Simulation summary

Formula  Space group  Case  expt.  Method  Remark  Result
rhombohedral CdPb₃S₂Se₂  R-3m  -  -  PBEsol  -  calculated direct band gap 0.495 eV
monoclinic In₂Cu₂SeSTe₂  C2  -  -  MACE-MPA-0+D3(BJ) (machine-learned potential)  -  shear modulus (VRH average) 17.10 GPa; polycrystalline Young's modulus (Hill) 46.44 GPa; isotropic Poisson ratio (VRH) 0.358; polycrystalline longitudinal sound velocity 3.671 km s⁻¹; speed of sound (shear waves, polycrystal) 1.728 km s⁻¹; Debye temperature (elastic) 194.9 K
orthorhombic NbTi₃CN₃  Pmm2  -  -  PBEsol+DMFT  -  calculated VBM–CBM gap 0.00 eV
L12 Pt₃Mn  Pm-3m  (110) plane strained biaxially by -1.6%  unstrained Pt3Mn (Pm-3m): volume = 14.83 Å³/atom (diffraction)  PBEsol  -  volume 14.3 Å³ per atom
B2 GaRu  Pm-3m  -  volume = 13.64 Å³/atom (diffraction)  PBEsol  -  volume 13.4 Å³ per atom
MnFeAgAl3  I4/mmm  -  -  LDA  doubtful: it includes the strain energy of another functional's geometry  ΔH_mix relative to Fe₂AgAl₃ (P4/mmm) and Mn₂AgAl₃ (P4/mmm) 10.42 meV/atom
monoclinic Zn₃HgSnS₃Te₂  Cm  -  -  r2SCAN  -  reciprocal of the direction-averaged inverse hole effective mass 0.387 m₀
Lu2H2ClI3  P3m1  -  -  r2SCAN+D3(BJ)  without LO-TO splitting  top zone-centre optical mode 1024 cm^-1
Sr2Ni2Si5Ge  Amm2  at 4 GPa  -  HSE06  -  density of states within about 0.2 eV of the Fermi energy 0.243 states/eV per atom
trigonal Te (tellurium)  P3₁21  uniaxial strain ε = -1% along [0001]  unstrained Te (P3121): volume = 34.00 Å³/atom (diffraction)  PET-OMat-S (machine-learned potential)  -  volume 35.2 Å³ per atom
tetragonal NiCu₂Mo  P4/mmm  -  -  MACE-MPA-0 (machine-learned potential)  doubtful: it relaxed to a cell whose proportions differ from the given one's by over 8%; without LO-TO splitting  top zone-centre optical mode 230 cm^-1
PdAl  P213  -  -  LDA  -  volume 13.9 Å³ per atom
orthorhombic Zn₂CdMgTe₄  Amm2  -  -  PBEsol  -  frequency of the lowest Γ-point optical mode (negative values denote imaginary frequencies) 11.09 cm^-1
CaNiAuSi2  I-4m2  -  -  HSE12s  -  calculated VBM–CBM gap 0.00 eV
tetragonal NbAs (niobium monoarsenide)  I4₁md  (100) plane strained biaxially by +2.4%  -  r2SCAN  -  frequency of the lowest Γ-point optical mode (negative values denote imaginary frequencies) 140.6 cm^-1
monoclinic Pb₂CaCl₆  C2/m  -  -  TASK  doubtful  effective mass of electrons 0.82 m₀
MgVN2  R-3m  -  -  WC  -  calculated VBM–CBM gap 0.00 eV
orthorhombic GaNb  Cmcm  (010) plane strained biaxially by -1.5%, remaining dimensions unchanged  -  r2SCAN  -  calculated VBM–CBM gap 0.00 eV
tetragonal CdZnAgTi  P4mm  -  -  PBEsol  -  volume 16.5 Å³ per atom
monoclinic PbHf₁₀Si  C2/m  at the lattice parameters of Ti₁₀PbSi  -  r2SCAN  -  density of states within about 0.4 eV of the Fermi energy 0.772 states/eV per atom
rhombohedral Sc₄SSe₃Te₂  R3m  -  -  rVV10  -  volume 26.1 Å³ per atom
stishovite (SiO2)  P42/mnm  -  bulk modulus = 305 GPa (stishovite)  PET-OMAD-S (machine-learned potential)  -  bulk modulus B 281 GPa
orthorhombic Cu₃PtRh₂  Amm2  applied [100]–[010] shear of +2.25%  -  r2SCAN+SOC  -  density of states within about 0.2 eV of the Fermi energy 1.077 states/eV per atom; total energy per atom referenced to zero strain 2.015 meV/atom; τ 2.229 GPa
Heusler GaFe₂Ti  -  -  -  MS2  -  calculated VBM–CBM gap 0.00 eV
monoclinic InScK₂O₄  P2/m  -  -  r2SCANh  -  calculated VBM–CBM gap 4.40 eV
PbGe2Si5  Pmm2  -  -  HSE06  -  effective mass of electrons 0.26 m₀
Cu3Au-type Ni₃Pt  -  (001) plane strained biaxially by +1%  -  MEAM (force field)  without LO-TO splitting  top zone-centre optical mode 276 cm^-1
tetragonal Ni₂PtSi₂  P4/mbm  -  -  PBEsol  -  calculated VBM–CBM gap 0.00 eV
monoclinic Pb₃Sn₂S₂Te₃  Cm  -  -  PBEsol  -  shear modulus (VRH average) 29.12 GPa; polycrystalline Young's modulus (Hill) 73.20 GPa; isotropic Poisson ratio (VRH) 0.257; polycrystalline longitudinal sound velocity 3.461 km s⁻¹; speed of sound (shear waves, polycrystal) 1.979 km s⁻¹; Debye temperature (elastic) 212.7 K
tetragonal AlNi₆Mo  P4/mmm  -  -  EAM (force field)  -  shear modulus (VRH average) 39.68 GPa; polycrystalline Young's modulus (Hill) 108.0 GPa; stiffness matrix element C11 138.2 GPa; stiffness matrix element C12 125.1 GPa; stiffness matrix element C13 119.4 GPa; stiffness matrix element C33 167.4 GPa
orthorhombic Sc₃GeSe₂  Immm  uniaxial strain ε = +1.5% along [100]  -  PBEsol  without LO-TO splitting  top zone-centre optical mode 257 cm^-1
Ga2Se2Te  I41md  +4.5% biaxial strain in the (100) plane, other dimensions held  -  r2SCAN  -  total (electronic + ionic) dielectric constant 8.7